Computed values

formula & space group & theory & remark & result & lab value \\
\hline
(001) surface of C-containing Si at +2.3% strain and a relative Bi chemical potential of −0.48 eV & - & our DFT code (r2SCAN) & - & surface formation energy 0.927 J/m2; critical Δμ for surface clearing -1.06 eV; average surface stress σ$_{s}$ -0.663 N/m; distance in chemical potential to a phase boundary 0.39 eV; energy change upon segregation ΔE$_{seg}$ -0.0222 eV & - \\
(111) cubic Hf$_{2}$TcOs surface & Fm$\bar{3}$m & r2SCAN & - & surface formation energy 2.95 J/m2 & - \\
orthorhombic BiCdSe$_{2}$Br & Pnma & HSE06+D3 & - & calculated direct band gap 2.29 eV; theoretical density 7.15 g cm⁻³; energy relative to competing phases -12 meV atom⁻¹ & - \\
trigonal Rh$_{2}$In$_{2}$Sb & P$\bar{3}$m1 & r2SCAN & - & magnetization M 0.00 μ_B/atom & - \\
orthorhombic TbTh$_{2}$Al$_{7}$ & Cmmm & r2SCAN & 4f moments left out & magnetization M 0.00 μ_B/atom & - \\
hexagonal ordered Zr$_{0.5}$Ti$_{0.5}$O & P$\bar{6}$ & r2SCAN & - & mean atomic volume 11.5 Å³ per atom & - \\
tetragonal NiPt$_{2}$Zn & P4/mmm & PBE & - & mean atomic volume 14.0 Å³ per atom & - \\
monoclinic KVO$_{2}$(SeO$_{3}$) & P2$_{1}$/c & r2SCAN & - & magnetization M 0.00 μ_B/atom & - \\
tetragonal Yb$_{2}$Pd$_{2}$Cd & P4/mbm & r2SCAN & - & ΔH$_{f}$ -0.75 eV atom⁻¹ & - \\
cubic K$_{2}$Mg$_{2}$Be$_{3}$F$_{12}$ & P2$_{1}$3 & r2SCAN & - & mean atomic volume 12.6 Å³ per atom & volume 12.67 Å³/atom (diffraction) \\
antiperovskite Mn3RhN & Pm-3m & r2SCAN & - & ΔH$_{f}$ -0.51 eV atom⁻¹ & - \\
Cu$_{2}$O:Mg ([Mg] = 10^19.6 cm⁻³, growth temperature 600 °C, anion share 0.65) & - & VASP (PBEsol) & - & acceptor depth 0.145 eV & - \\
(212) orthorhombic IrPtSi surface & Pnma & r2SCAN & - & surface formation energy 2.20 J/m2 & - \\
(001) triclinic TaS$_{2}$Br$_{2}$ surface & P$\bar{1}$ & HSE06, with the vacuum from r2SCAN+rVV10 & - & ionization energy (HSE06) 5.81 eV; EA (HSE06, most stable surface) 3.41 eV & - \\
Mg-doped InP (1.8×10¹⁴ cm⁻³) under −0.165% strain & - & VASP (r2SCAN) & - & dopant ionisation energy 36.5 meV; square root of the mean-square radius 2.92 nm; freeze-out temp. 54.5 K & - \\
(131) orthorhombic Ac$_{2}$Ru$_{2}$Al surface & Cmce & r2SCAN & - & surface formation energy 0.95 J/m2 & - \\